When AgCrS₂ (No. 160) ([11̄00] axis strained uniaxially by -1.5%) is calculated with DFT-PBEsol, the c-axis length is 20.08 Å, the D_calc is 5.374 g/cm^3, the ⟨d_NN⟩ is 2.366 Å, the min. S–1NN distance is 2.343 Å, the distance from sulfur to the furthest atom in its first coordination sphere is 2.647 Å and the avg. transverse strain ε_T is 0.419 %. Measurements on unstrained AgCrS2 (R3m) find a = 3.488, c = 20.414 Å (4 K, diffraction). When ordered ZrS₀.₄Se₁.₆ (No. 164) is calculated with PBE+D3(BJ) (remark: doubtful), the c-axis length is 29.79 Å. When double perovskite La₂CrFeO₆ (No. 148) ([11̄00] axis strained uniaxially by +1.5%) is calculated with DFT-PBEsol, the c-axis length is 13.25 Å, the D_calc is 6.862 g/cm^3, the ⟨d_NN⟩ is 2.032 Å, the min. Cr–1NN distance is 1.929 Å, the distance from chromium to the furthest atom in its first coordination sphere is 1.943 Å and the avg. transverse strain ε_T is -0.468 %. When lead-tin yellow type I (Pb₂SnO₄) (No. 135) (biaxially strained by +1.2% in the (100) plane) is calculated with DFT-PBE, the c-axis length is 6.559 Å, the D_calc is 7.640 g/cm^3, the ⟨d_NN⟩ is 2.145 Å, the min. Sn–1NN distance is 2.078 Å, the distance from tin to the furthest atom in its first coordination sphere is 2.147 Å and the lattice strain perpendicular to the (100) planes is -1.777 %. In experiments on unstrained Pb2SnO4 (Pb3O4 type, P42/mbc), a = 8.72, c = 6.3 Å. When PdPtSe₂ (No. 160) is calculated with rev-vdW-DF2 (remark: doubtful), the c-axis length is 19.28 Å. We ran DFT-PBEsol on PbGeAs₂ (No. 160) (remark: doubtful) and found that its c-axis length is 18.35 Å. We ran DFT-PBEsol on t-ZrO₂ (remark: doubtful) and found that its c-axis length is 5.177 Å. Experiment gives it a = 3.64, c = 5.27 Å (tetragonal, high-temperature form). We ran DFT-PBEsol on K₃ZnH₅ (No. 140) (biaxially strained by -0.75% in the (100) plane) and found that its c-axis length is 10.91 Å, its D_calc is 2.121 g/cm^3, its ⟨d_NN⟩ is 2.108 Å, its min. Zn–1NN distance is 1.641 Å, its distance from zinc to the furthest atom in its first coordination sphere is 1.641 Å and its lattice strain perpendicular to the (100) planes is 0.562 %. In experiments on unstrained K3ZnH5 (I4/mcm), a = 7.582, c = 11.167 Å (diffraction). When MnSn₂ (No. 140) ([100] axis strained uniaxially by -1%) is calculated with DFT-PBE, the c-axis length is 5.410 Å, the D_calc is 8.262 g/cm^3, the ⟨d_NN⟩ is 2.771 Å, the min. Sn–1NN distance is 2.804 Å, the distance from tin to the furthest atom in its first coordination sphere is 3.500 Å and the avg. transverse strain ε_T is 0.161 %. In experiments on unstrained MnSn2 (CuAl2 type, I4/mcm), a = 6.66, c = 5.44 Å (X-ray diffraction). We ran DFT (r2SCAN) on CaBi2Pb (P4/mmm) (-0.5% uniaxial strain along [100]) and found that its c-axis length is 4.638 Å, its D_calc is 9.004 g/cm^3, its ⟨d_NN⟩ is 3.455 Å, its min. Bi–1NN distance is 3.455 Å, its distance from bismuth to the furthest atom in its first coordination sphere is 3.637 Å and its avg. transverse strain ε_T is 0.211 %. We ran DFT-PBEsol on ordered Ge₀.₂₅Si₀.₇₅ (No. 115) (biaxially strained by -1% in the (100) plane) and found that its c-axis length is 5.425 Å, its D_calc is 3.207 g/cm^3, its ⟨d_NN⟩ is 2.352 Å, its min. Si–1NN distance is 2.341 Å, its distance from silicon to the furthest atom in its first coordination sphere is 2.384 Å and its lattice strain perpendicular to the (100) planes is 0.550 %. We ran DFT-PBE on KMgAs (No. 129) (biaxially strained by -1.5% in the (100) plane) and found that its c-axis length is 7.750 Å, its D_calc is 2.856 g/cm^3, its ⟨d_NN⟩ is 2.961 Å, its min. K–1NN distance is 3.463 Å, its distance from potassium to the furthest atom in its first coordination sphere is 3.605 Å and its lattice strain perpendicular to the (100) planes is 0.564 %. When unstrained KMgAs (P4/nmm) is measured, a = 4.546, c = 7.716 Å. When SbMnO₃ (No. 194) is calculated with DFT-PBEsol (remark: doubtful), the c-axis length is 11.60 Å. We ran DFT (r2SCAN) on TaNbCN (P4/mmm) (-1.2% biaxial strain in the (100) plane) and found that its c-axis length is 4.404 Å, its D_calc is 11.55 g/cm^3, its ⟨d_NN⟩ is 2.202 Å, its min. N–1NN distance is 2.202 Å, its distance from nitrogen to the furthest atom in its first coordination sphere is 2.213 Å and its lattice strain perpendicular to the (100) planes is 0.960 %. We ran DFT-PBEsol on CuAu-ordered InGaSb2 (P-4m2) (-1.6% uniaxial strain along [100]) and found that its c-axis length is 6.381 Å, its D_calc is 5.676 g/cm^3, its ⟨d_NN⟩ is 2.697 Å, its min. Ga–1NN distance is 2.661 Å, its distance from gallium to the furthest atom in its first coordination sphere is 2.674 Å and its avg. transverse strain ε_T is 0.422 %. When CrMoN2 (P-3m1) (-2% biaxial strain in the (10-10) plane) is calculated with DFT-PBE (remark: doubtful), the c-axis length is 5.291 Å, the D_calc is 8.202 g/cm^3, the ⟨d_NN⟩ is 2.050 Å, the min. N–1NN distance is 2.017 Å, the distance from nitrogen to the furthest atom in its first coordination sphere is 2.152 Å and the lattice strain perpendicular to the (101̄0) planes is 1.437 %.